Computed values

HSE06 predicts that rhombohedral ScInK2I6 in R3 has a volume of 45.7 Å³ per atom.
LDA gives tetragonal Cu5Ta4 in I4/mmm a density of states within about 0.2 eV of the Fermi level of 0.636 states/eV per atom.
PBEsol predicts that hexagonal PdCuTi in P6/mmm has a density of states within about 0.4 eV of the Fermi level of 1.031 states/eV per atom.
BEEF-vdW predicts that orthorhombic CdZn4La6Si in Cmmm (remark: doubtful: it includes the strain energy of another functional's geometry) has an energy of formation of -0.39 eV per atom.
revTPSS predicts that tetragonal Al2Cr5Ti in P-4m2 has a density of states within about 0.2 eV of the Fermi level of 0.746 states/eV per atom.
GLLB-SC predicts that rhombohedral Sr2SiGeH12 in R-3m has a mean electron mass of 0.35 electron masses.
vdW-DF3-opt2 predicts that zinc-blende BeS (+2% biaxial strain in the (001) plane, other dimensions held) has an energy relative to the unstrained cell of 7.091 meV/atom and a mean in-plane stress, positive in tension of 4.125 GPa.
rev-vdW-DF2 predicts that monoclinic ordered CBr0.5I0.5 in C2/c has a mean electron mass of 0.49 electron masses.
MS0 predicts that rhombohedral ordered LaAs0.8Sb0.2 in R-3m has a density of states within about 0.2 eV of the Fermi level of 0.097 states/eV per atom.
DD-RSH-CAM predicts that SO3 in P21/c has a theoretical smallest direct gap of 10.79 eV.
WC gives tetragonal Ni2RhW in I4/mmm (-0.5% biaxial strain in the (100) plane) a mean Fermi velocity of 3.237 10⁵ m/s.
PET-OMat-S (machine-learned potential) predicts that Hf2Zr3N4 in P-3m1 has an energy of formation of -1.65 eV per atom.
r2SCAN predicts that trigonal CsGeO6Cl in P312 (+1.6% uniaxial strain along [11-20], other dimensions held) has an energy relative to the unstrained cell of 1.876 meV/atom and a uniaxial stress, positive in tension of 2.991 GPa.
HISS predicts that hexagonal AlTi4C2O in P-6m2 has a bulk modulus of 197 GPa.
HSE06 gives monoclinic AlCsS2 in C2/c a volume of 31.9 Å³ per atom.
HSE12 predicts that rhombohedral Ru2Sb3 in R-3c has a theoretical band gap of 0.00 eV.
When InCuTe2 (I-42d) is measured, the longitudinal speed of sound is 3.52 km/s (at room temperature, by ultrasonic pulse-echo, on a polycrystal). When InCuTe2 (chalcopyrite, I-42d) is measured, the Young's modulus is 64 GPa (ultrasound). When InCuTe2 (I-42d) is measured, the Poisson's ratio is 0.313. r2SCAN gives rhombohedral InCuTe2 in R3m a density of states within about 0.2 eV of the Fermi level of 0.095 states/eV per atom, a shear modulus (Hill average) of 19.09 GPa, a Young's modulus (Hill average) of 50.46 GPa, an energy relative to the I-42d structure of 51.32 meV/atom, a Poisson's ratio (Hill average) of 0.322 and a longitudinal speed of sound in a polycrystal of 3.494 km/s.
HSE06 gives hexagonal CrZr6As2 in P-62m a density of states within about 0.2 eV of the Fermi level of 0.535 states/eV per atom.
GAM gives BiSe2 in C2/m a theoretical smallest direct gap of 0.895 eV.
MGGAC gives tetragonal Ge3SeTe2 in I4/mmm an onset of strong absorption (10 per μm) of 0.691 eV, a reflectance at 589 nm of 71.86 %, a refractive index at 589 nm of 4.113, an extinction coefficient at 589 nm of 5.685, a refractive index at 193 nm of 1.306 and an extinction coefficient at 193 nm of 1.339.
SCAN+rVV10 predicts that tetragonal SnTe in I4/mmm has a density of states within about 0.2 eV of the Fermi level of 0.221 states/eV per atom and a mean Fermi velocity of 6.296 10⁵ m/s.
evGW0@r²SCAN gives Zn6STe5 in P3m1 a theoretical band gap of 1.73 eV.
r2SCAN gives monoclinic Sc4AsP3S8Se8 in C2 a hole mass (harmonic mean over directions) of 1.336 m_e.
GW (G₀W₀@r²SCAN) gives tetragonal AlIn3P2Sb2 in P-4m2 a theoretical smallest direct gap of 0.871 eV.
In the lab, SO2 (Aea2) shows a volume of 18.45 Å³/atom (143 K, diffraction). LDA gives orthorhombic SO2 in Aea2 a volume of 15.0 Å³ per atom.
r2SCAN predicts that tetragonal HfSiC2 in P-4m2 (remark: without LO-TO splitting) has a top optical phonon of 763 cm⁻¹.
HSE12 predicts that orthorhombic Sn2Mn3 in Pnma (-1.5% biaxial strain in the (001) plane) has a theoretical band gap of 0.00 eV.
r2SCAN predicts that orthorhombic Co5IrSc6 in Cmmm (+4.5% uniaxial strain along [001], other dimensions held) has a net moment of 0.12 μB per atom.
r2SCAN predicts that orthorhombic AlAsO4 in Cmcm (remark: doubtful) has a hole mass (harmonic mean over directions) of 2.722 m_e.
r2SCAN gives MnFe5Ni6 in Cmmm a density of states within about 0.4 eV of the Fermi level of 0.661 states/eV per atom, a spin polarisation near the Fermi level of -55.35 % and a largest spin moment on one atom of 3.581 μB.
HSE06 gives InAlPSb in P21/m (+1% biaxial strain in the (001) plane) a density of states within about 0.2 eV of the Fermi level of 0.226 states/eV per atom, an energy relative to the unstrained cell of 1.271 meV/atom and a mean in-plane stress, positive in tension of 0.885 GPa.
In the lab, PbC2O4 (P-1) shows a formation enthalpy of -1.261 eV/atom (298 K). rev-vdW-DF2 predicts that monoclinic PbC2O4 in C2/c has an energy of formation of -1.32 eV per atom.